DFT results

Rb5CuBiP (space group R3m, #160) / TASK / calculated bandgap 2.12 eV
SrMgSn2Se4 (space group Cmmm), +1.5% biaxial strain in the (100) plane / r2SCAN-L / reflectivity at 589 nm 49.62 % / refractive index n (λ = 589 nm) 3.921 / extinction coefficient at 589 nm 2.629 / refractive index n (λ = 193 nm) 1.523 / extinction coefficient at 193 nm 1.738
C12H36Br2P4Tc (space group I-42m), at 3 GPa / rVV10 / calculated bandgap 0.00 eV
Y2Li2In (space group P4/mbm, #127), constrained to the Y2Cu2In lattice / DFT (PBEsol) / nearest-neighbor distance averaged over all atoms 2.747 angstrom / average distance from the Li site to the atoms in its nearest-neighbour shell 2.637 angstrom
InAl3O6 (space group C2/m) / SevenNet-0 (machine-learned potential) / modulus of rigidity (Hill average) 74.11 GPa / E_Hill 188.7 GPa / isotropic Poisson ratio (VRH) 0.273 / longitudinal sound speed in the polycrystalline material 7.358 km/s / speed of sound (shear waves, polycrystal) 4.112 km/s / Debye temperature (elastic) 611.8 K
Au5Al3 (space group Cmmm, #65), constrained to the Pt5Al3 lattice / r2SCAN meta-GGA / density of states N(E) averaged over approximately EF ± 0.2 eV 0.232 states/eV per atom
Zr5TaSi4 (space group P4/m, #83), (001) plane strained biaxially by +2.4% / PET-OMAD-S (machine-learned potential) / E(ε) − E(0) 13.92 meV atom⁻¹ / average in-plane normal stress (+ tensile, − compressive) 5.170 GPa
Cd3MgSSe3 (space group P3m1) / r2SCAN meta-GGA / formation energy per atom -0.95 eV/atom
Lu2CCl2 (space group R-3m, #166), pressure: 1 GPa / HSE06+D3 / unit-cell parameter a 3.590 angstrom / lattice parameter c 27.00 angstrom / D_calc 7.153 g/cc / nearest-neighbor distance averaged over all atoms 2.543 angstrom / minimum first-shell distance around Cl 2.694 angstrom / longest Cl bond length in the first coordination shell 2.694 angstrom [measured: Lu2CCl2 (3-layer polytype, R-3m) at ambient pressure: a = 3.602, c = 27.16 Å (X-ray diffraction)]
Sr2CaMgCl8 (space group Cmmm, #65) / HSE06 hybrid DFT / atomic volume 29.4 Å^3/atom
Na2AgTlF6 (space group R3, #146), (11-20) plane strained biaxially by -1% / r2SCAN meta-GGA / atomic volume 14.7 Å^3/atom
C13H10P4O5 (space group C2, #5) / r2SCAN+D3(BJ) / calculated lowest direct band-gap energy E_dir 2.273 eV
Cs3K2AgSb2 (space group R-3m) / MACE-MPA-0 (machine-learned potential) / elastic tensor component C44 4.61 GPa / isotropic Poisson ratio (VRH) 0.300 / longitudinal sound speed in the polycrystalline material 2.523 km/s / speed of sound (shear waves, polycrystal) 1.348 km/s / Debye temperature (elastic) 128.7 K
BaAg2GeS3Se (space group P21, #4), (100) plane strained biaxially by -1% / DFT (PBEsol) / atomic volume 23.7 Å^3/atom
Mo2Ti2S3Te5 (space group P3m1) / optB88-vdW / formation energy per atom -0.69 eV/atom
BaC2 (space group C2/c) / PET-OMAD-S (machine-learned potential) / formation energy per atom 0.15 eV/atom [measured: BaC2 (I4/mmm): formation enthalpy -74.9 kJ/mol (298.15 K)]
Ir3PtCu (space group R3m, #160), pressure: 2.5 GPa / CHGNet 0.3.0 (machine-learned potential) / atomic volume 14.3 Å^3/atom
Rb2ZnH4 (space group I4/mmm, #139) / DFT (PBEsol) / formation energy per atom -0.14 eV/atom
Ga2AlB2As5 (space group Cm, #8), Cm site ordering, fraction of unlike pairs = 50% / DFT (PBEsol) / formation energy per atom -0.08 eV/atom
Sr6LiMgIn4 (space group C2/m, #12), uniaxial strain ∥ [100]: -1% / HISS / density of states N(E) averaged over approximately EF ± 0.4 eV 0.591 states/eV per atom
CsAuS2O8 (space group P-1, #2) / evGW0@PBEsol / calculated bandgap 5.08 eV
Ti2TaNi (space group P4/mmm) / MACE-MPA-0 (machine-learned potential) (remark: doubtful: it relaxed to a cell whose proportions differ from the given one's by over 8%) / modulus of rigidity (Hill average) 36.46 GPa / E_Hill 101.3 GPa / elastic tensor component C11 193.7 GPa / elastic tensor component C12 133.9 GPa / elastic tensor component C13 135.6 GPa / elastic tensor component C33 179.6 GPa
TaAsP (space group P2/c, #13) / optB88-vdW (remark: doubtful: it includes the strain energy of another functional's geometry) / formation energy per atom -0.54 eV/atom
Pb2AlNbO6 (space group Fm-3m, #225), uniaxial strain ∥ [110]: +1.2% / DD-RSH-CAM / calculated lowest direct band-gap energy E_dir 4.664 eV
SrNbNO2 (space group Ima2, #46), pressure: 15 GPa / DFT (PBEsol) / atomic volume 12.2 Å^3/atom
BaSrCo4O8 (space group P-3), +3% uniaxial strain along [0001], other dimensions held / DFT (PBEsol) / total magnetic moment per atom 0.00 Bohr magnetons per atom
antiperovskite La3InO (space group Pm-3m) / r2SCAN meta-GGA / atomic volume 26.3 Å^3/atom
SrO (space group P63/mmc, #194), (11-20) plane strained biaxially by -1% / HSE06 hybrid DFT / strain perpendicular to the (11-20) plane 0.651 %
Mo2Co2Al (space group Immm, #71) / DFT-LDA / atomic volume 12.8 Å^3/atom
HfZr3N4 (space group C2/m, #12), uniaxial strain ∥ [100]: +1.5% / DFT-LDA / density of states N(E) averaged over approximately EF ± 0.2 eV 0.316 states/eV per atom
NbS3-I (space group P-1, #2) / DFT-LDA / calculated lowest direct band-gap energy E_dir 0.619 eV [measured: NbS3 (type II, P21/m): band gap 0.38 eV (Peierls (CDW) gap 2Δ, below the Peierls transition, resistivity)]
MnFeGe2 (space group P4/mmm, #123), (100) plane strained biaxially by -2.25% / N12 (remark: doubtful: the cell isn't fully relaxed) / atomic volume 11.5 Å^3/atom